Crystal  Space group  Case  Functional  Remark  Result  expt.
CoPdNi  P3m1  -  DFT-r2SCAN  doubtful: it includes the strain energy of another functional's geometry  E_f 0.08 eV atom⁻¹  -
Br3Cl3La2  Pm  -  DFT-PBEsol  -  unit-cell edge length a 7.470 Å; lattice parameter b 4.376 Å; unit cell dimension c 7.734 Å; calculated density 4.647 g/cm3; mean nearest-neighbour distance 2.968 Å; cell angle beta (conventional cell) 118.1 degrees  -
InSb3Se2Te4  -  nanosheet  DFT-HSE06  doubtful  ionization potential 5.24 eV  -
Li2TaNbO6 (lithium tantalum niobium oxide)  R-3  +2% (0001) biaxial strain, out-of-plane dimension fixed  mBJ  -  mh* (harmonic average over directions) 2.801 mₑ  -
R8 Si  R-3  -  SCC-DFTB (tight binding)  -  computed VBM–CBM gap 0.66 eV  Si (cubic, Fd-3m): band gap 1.11 eV
Cd4SSeTe2  Pm  at 1 GPa  r2SCAN+D3(BJ)  -  mean atomic volume 29.9 A^3/atom  -
YSc5In2N8 (yttrium scandium indium nitride)  R3m  -  DFT-r2SCAN  -  mean atomic volume 12.1 A^3/atom  -
CuAuBrI  Pmm2  -  PET-OMAD-S (machine-learned potential)  -  mean atomic volume 27.1 A^3/atom  -
Ga2AlAs3  Imm2  +2% biaxial strain in the (001) plane, other dimensions held  DFT-PBEsol  -  mean in-plane normal stress in the tension-positive convention 2.921 GPa  -
BST50 (BaSrTi2O6)  Imm2  -1.2% [100] uniaxial strain  DFT-PBEsol  -  E_strained − E_unstrained 1.482 meV/atom; axial stress under uniaxial loading (tensile positive) -3.103 GPa  -
Co-Ni-In compound Co2NiIn3  P-3m1  -  PET-OMat-S (machine-learned potential)  -  E_f 0.07 eV atom⁻¹  -
Ti-Nb-Co compound TiNbCo4  F-43m  ε_biax = +3.6% in the (111) plane  DFT (LDA)  -  total magnetic moment per atom 0.00 Bohr magnetons per atom  -
MgCdSn2O6 (magnesium cadmium tin oxide)  R3  -  HSE06@PBE  -  computed VBM–CBM gap 3.38 eV  -
Sc2AlGaO6  R3  -  DFT-r2SCAN  doubtful: it includes the strain energy of another functional's geometry  E_f -3.25 eV atom⁻¹  -
Hf2Zr3O10 (hafnium zirconium oxide)  R-3m  pressure: 6 GPa  DFT-PBEsol  -  unit-cell edge length a 3.544 Å; unit cell dimension c 43.40 Å; calculated density 8.344 g/cm3; mean nearest-neighbour distance 2.162 Å; min. O–1NN distance 2.150 Å; maximum first-shell bond length around oxygen 2.188 Å  -
SrPd2As2 (strontium palladium arsenide)  I4/mmm  pressure: 8 GPa  DFT (LDA)  -  unit-cell edge length a 4.211 Å; unit cell dimension c 9.996 Å; calculated density 8.439 g/cm3; mean nearest-neighbour distance 2.598 Å  SrPd2As2 (ThCr2Si2-type, collapsed tetragonal, I4/mmm) at ambient pressure: a = 4.376, c = 10.167 Å (powder XRD)